BaFe2S3(110) surface (Cmcm), 6.8 Å film / PBE (remark: doubtful) / surface energy per unit area 0.3 J/m²
Sr2MnO4(001) surface (I4/mmm), 12.5 Å film / r2SCAN (remark: not the ground state) / ionisation energy 3.8 eV
WGeSi (I4mm), Ga dopant on a Ge site (Ga_Ge), 1 in 9 / PET-OMat-S (machine-learned potential) / substitutional energy -0.1 eV
W2Se3S (Cm) / PBE+D3(BJ) / mean interlayer spacing ⟨d⟩ 6.323 angstrom
WVS4 (Pmmn) / LDA / calculated electronic band gap 0.0 eV
Cd4ZnSe4S (Cm) / HSE06@PBE / calculated electronic band gap 1.5 eV
AgCu2Al2 (R3m), Hg dopant on an Al site (Hg_Al) (next to 3 Ag, 6 Al and 3 Cu), 1 in 14 / vdW-DF-C09 / electronic DOS in a window of about ±0.4 eV centered on the Fermi energy 0.318 states/eV per atom
Ta4NbVN6 (P3) / SCAN / mean atomic volume 11 Å^3/atom
In2TeSe, sheet / HSE06 (remark: doubtful) / ionisation energy 6.1 eV
PtNiGe2 (Pmc21), (010) surface, 18.2 Å film / PET-OMat-S (machine-learned potential) / surface energy per unit area 1.4 J/m²
β-trisilicon tetranitride(0001) surface (P63/m), 7.3 Å film / LDA / ionisation energy 6.0 eV
ZrMoTe8(100) surface (P422), 12.9 Å film / PBEsol / average nearest-neighbour interatomic distance 2.827 angstrom / geometric slab thickness excluding atomic radii 10.54 angstrom / minimum atomic pair distance r_min 2.790 angstrom
Sn2S3Se, sheet / HSE06 / ionisation energy 6.8 eV
Li2GaAlO4 (C2/m), (010) surface, 5.7 Å film / PBEsol / surface energy per unit area 1.8 J/m²
Te5Se(100) surface (C2), 17.5 Å film / PW91 / electron affinity χ 4.7 eV
Ba2Sn(010) surface (Pnma), 5.5 Å film / WC / ionisation energy 1.8 eV
B3 aluminum monophosphide(110) surface, 11.6 Å film / PBEsol / electron affinity χ 4.6 eV
AuAg(11-20) surface (R-3m), 7.3 Å film / PBE / average nearest-neighbour interatomic distance 2.859 angstrom / geometric slab thickness excluding atomic radii 5.787 angstrom / minimum atomic pair distance r_min 2.833 angstrom
FeB-type YNi / PBEsol / cell parameter a 7.045 angstrom / lattice parameter b 4.068 angstrom / cell parameter along the c axis 5.395 angstrom / density 6.341 g/cm³ / average nearest-neighbour interatomic distance 2.656 angstrom / minimum atomic pair distance r_min 2.478 angstrom; vs lab value: a = 7.12 Å (single crystal, single-crystal rotation and Weissenberg X-ray photographs, on the paper's own axes)
Cd2ZnS2Se(100) surface (I-4m2), 6.1 Å film / HSE06@PBE / calculated smallest valence-to-conduction band gap at the same k-point 2.413 eV
Al3As2Sb (P3m1), neutral As antisite on the Sb site (As_Sb) (site 2 of 2), 36-atom cell, from the pure elements / PBE / defect formation energy -0.8 eV
NbVB4 (Immm) / PBEsol / mean atomic volume 8 Å^3/atom
LiNaClBr (R3m), Se dopant on a Br site (Se_Br), under -1.5% of biaxial strain in the (0001) plane, 1 in 7 / optB86b-vdW / M_tot per cell 1 μB / maximum spin magnetic moment on a single atom 0.436 μB
BiSb3S4Br4 (Pm) / PET-OMat-S+D3(BJ) (machine-learned potential) / mean atomic volume 26 Å^3/atom